First-principles data

Calculations on MoCrRu$_4$ZnAl (P4/mmm, #123) (double counting: fixed, bands: pbesol, kelvin: 600) with PBEsol+DMFT at 600 K with a fixed double counting, paramagnetic yield a gap in the paramagnetic DMFT spectral function of 0.0 eV, an effective mass enhancement from dynamical mean-field theory of 2.28, a Sommerfeld coefficient γ per formula unit from DMFT of 39.2 mJ/(mol K²), a DMFT long-time local moment along one axis in the paramagnetic state, maximum over sites of 1.60 μB and a maximum root-mean-square z component of the instantaneous local moment in DMFT of 2.45 μB.
With r2SCAN+U, we obtain for Sr2YCrO5 (P4/nmm) a volume of 14 Å3/atom.
Calculations on BaSiBi (P1, #1) with r2SCAN yield a ΔE$_f$ of -0.6 eV atom⁻¹.
With r2SCAN, we obtain for Ru$_7$B$_3$ (P6$_3$mc, #186) a crystal density of 10.84 g/cm3, a ΔE vs. competing phases of 72 meV/atom, a cohesive energy per atom of 6.41 eV atom⁻¹ and a DOS(E$_F$) of 0.81 per eV per atom. As measured, it has a density of 10.789 g/cm³ (X-ray).
Calculations on Co$_5$SiP$_2$ (Pbam, #55) with r2SCAN+rVV10 yield a crystal density of 7.40 g/cm3, a ΔE vs. competing phases of 214 meV/atom, a cohesive energy per atom of 4.87 eV atom⁻¹ and a DOS(E$_F$) of 0.38 per eV per atom.
With r2SCAN, we obtain for C15 LaNi$_2$(311) (Fd$\bar{3}$m, #227) (without spin polarization) an E$_{surf}$ of 1.0 J/m².
With r2SCAN+U+rVV10, we obtain for Cs3MnI5 (I4/mcm) a volume of 46 Å3/atom.
With r2SCAN, we obtain for SrLaAl (Pnma, #62) a ΔE$_f$ of -0.2 eV atom⁻¹.
With r2SCAN, we obtain for MnRuSi (P$\bar{6}$2m, #189) a volume of 13 Å3/atom.
With r2SCAN, we obtain for YFe$_3$ (R$\bar{3}$m, #166) a maximum local magnetic moment of 2.69 μB, a magnetic polarization J of 1.20 T, a magnitude of the spin polarisation P at the Fermi energy of 47 % and a magnetic energy difference ΔE = E$_{other}$ − E$_{FM}$ (lowest-energy other order) of 95 meV per magnetic atom. As measured, it has an ordered moment of 1.77 μB (polycrystal, for Fe, 2 K, mean over Fe sites) and a net moment of 1.22 μB/atom (at a low temperature).
Calculations on Ag2MnCl5 (P1) with HSE06 yield a theoretical energy gap of 1.8 eV.
With r2SCAN, we obtain for Ca3P2 (R-3c) a ΔE$_f$ of -1.3 eV atom⁻¹. Experimentally, Ca3P2 (phase not stated) has a formation enthalpy of -120.5 kcal/mol.